Calculated properties

According to r²SCAN, IrSb (F-43m) has a crystallographic density Dx of 10.30 g/cm^3, an avg. NN distance rNN of 2.542 Å, an a of 5.872 Å and a shortest Ir nearest-neighbor distance of 2.542 Å.
At the PBEsol+SOC level, Co₂PtNi (P4/mmm) (-0.8% biaxial strain in the (001) plane) shows an average DOS within approximately ±0.2 eV of the Fermi level of 1.038 states/eV per atom, a largest single-site spin moment (m_max) of 1.733 Bohr magnetons and a largest orbital moment magnitude on any atom of 0.090 Bohr magnetons.
According to HSE, Ca₂AlTaO₆ (Fm3̄m) (on the lattice of Sr2AlTaO6) (remark: doubtful) has a hole effective mass mh* harmonically averaged over directions of 1.133 mₑ.
When Cu (Fm-3m) is measured, the volume is 11.81 Å³/atom (diffraction). At the GGA-PBEsol level, Cu shows an average volume per atom of 11.4 Å^3/atom.
At the PET-OMat-S (machine-learned potential) level, Cu2ZnTiS2Se2 (P1) shows a B0 of 70 GPa.
At the TPSSh level, Zn₈SeTe₇ (Pmm2) (+3.6% shear strain between [100] and [001]) shows a photon energy at which the absorption coefficient reaches 10 μm⁻¹ of 3.038 eV, a power reflection coefficient at 589 nm of 25.56 %, a refractive index at 589 nm of 3.043, an optical extinction coefficient at a wavelength of 589 nm of 0.068 and a refractive index at 193 nm of 1.824.
At the SevenNet-0 (machine-learned potential) level, SrIrAlO6 (P-31c) shows a Hill-averaged shear modulus GH of 29.90 GPa, an E_Hill of 79.88 GPa, an elastic tensor component C11 of 155.6 GPa, an elastic tensor component C12 of 86.31 GPa, an elastic tensor component C13 of 56.77 GPa and an elastic tensor component C33 of 80.91 GPa.
According to r²SCAN, Ag2Cu2AlInGa2Se4Te4 (C2) has a distance from silver to the closest atom in its first coordination shell of 2.637 Å and a longest Ag–X distance (X = first-shell neighbor) of 2.757 Å.
At the MACE-MPA-0 (machine-learned potential) level, Pt₂P (P4/mmm) shows a Hill-averaged shear modulus GH of 32.87 GPa, an E_Hill of 92.70 GPa, a maximum zone-centre phonon frequency ω_max of the modelled cell of 199.9 cm^-1, a Poisson's ratio (Voigt–Reuss–Hill average) of 0.410, a vL (polycrystal) of 3.848 km s⁻¹ and a vt (polycrystal) of 1.504 km s⁻¹.
According to HSE, MgY₂O₄ (Cmce) has a theoretical minimum direct band gap of 5.751 eV.
At the RPA@r²SCAN level, HfNb4 (C2/m) shows a formation energy of 0.04 eV per atom.
According to r²SCAN, RhLiZnGa (Pm) (+1.5% uniaxial strain along [001]) (remark: doubtful: the cell may not be fully relaxed) has a longest Rh–X distance (X = first-shell neighbor) of 3.265 Å.
At the GGA-PBEsol level, GaAl₄N₅ (Imm2) (on the lattice of InAl4N5) shows a Debye temperature from elastic constants of 815.2 K.
At the r²SCAN level, pyrite-type MgO₂ (remark: doubtful) shows a hole effective mass mh* harmonically averaged over directions of 3.829 mₑ.
At the DFT-LDA level, Hf3ZrC3N (Amm2) shows an average DOS within approximately ±0.2 eV of the Fermi level of 0.184 states/eV per atom.
According to revPBE0, BeCd3Zn6S10 (Pm) has a theoretical minimum direct band gap of 3.524 eV.